Measurements on C6N12O16 (P21/c) at ambient pressure find a volume of 12.14 Å³/atom (298 K, diffraction). rVV10 predicts that C6N12O16 [P21/c] (at 2 GPa) has a volume of 10.7 A^3/atom.